According to PET-OMAD-S (machine-learned potential), simple cubic Bi (Pm-3m) has a bulk modulus of 46 GPa. Measurements on Bi (trigonal, R-3m) find a bulk modulus of 32.5 GPa (single crystal, 300 K, Reuss value derived from single-crystal elastic constants). At the GFN1-xTB (tight binding) level, TiO2 (P3221, #154) (-1.6% uniaxial strain along [1-100]) shows a volume of 16.9 Å³ per atom. Experimentally, unstrained TiO2 (P42/mnm) has a volume of 10.41 Å³/atom (diffraction). According to GGA-PBEsol, a sheet of NbWS4 (remark: without LO-TO splitting) has a top optical phonon of 402 cm⁻¹. At the r²SCAN level, a sheet of FeTe shows a net moment of 1.28 μB per atom. According to GGA-PBEsol, Ti2TaNbO8 (Pm) (+1.6% biaxial strain in the (100) plane) has a longest distance from O to its first shell of neighbours of 2.112 Å and a strain normal to the (100) plane of -2.124 %. According to HSE06@PBE, Hf2ZrMoO8 (Amm2, #38) has a calculated band gap of 2.84 eV. According to MACE-MPA-0 (machine-learned potential), Hf4TaC5 (I4/mmm) has a lowest optical phonon at the zone centre (negative if imaginary) of 97.91 cm⁻¹. At the GGA-PBE level, a sheet of Sn3S4Se2 (+1.5% biaxial strain in its plane) (remark: doubtful) shows an electron affinity of 5.10 eV.